Q: What does HSE06@PBE give for hexagonal CdTe(10-10) surface (#186) (3.9 Å thick)?
A: The calculated band gap is 2.54 eV.
When CdTe (P63mc) is measured, the band gap is 1.47 eV (film, UV-Vis absorption).

Task: estimate the LAK result for MgCd4HgSe4S2 (Cm) (remark: doubtful: it includes the strain energy of another functional's geometry).
Answer: enthalpy of formation -0.82 eV atom⁻¹

Q: What does LDA give for Al2B3N2P3 (Cm)?
A: The a-axis length is 19.30 Å, the unit cell dimension b is 3.004 Å, the unit-cell parameter c is 4.096 Å, the ρ_calc is 2.958 g/cm^3, the average nearest-neighbor distance is 1.764 Å and the angle β between the conventional lattice vectors a and c is 101.4 °.

Q: What does optB88-vdW give for GePt2Si(100) surface (#51) (9.8 Å thick) (remark: doubtful: it includes the strain energy of another functional's geometry)?
A: The surface energy is 0.63 J/m².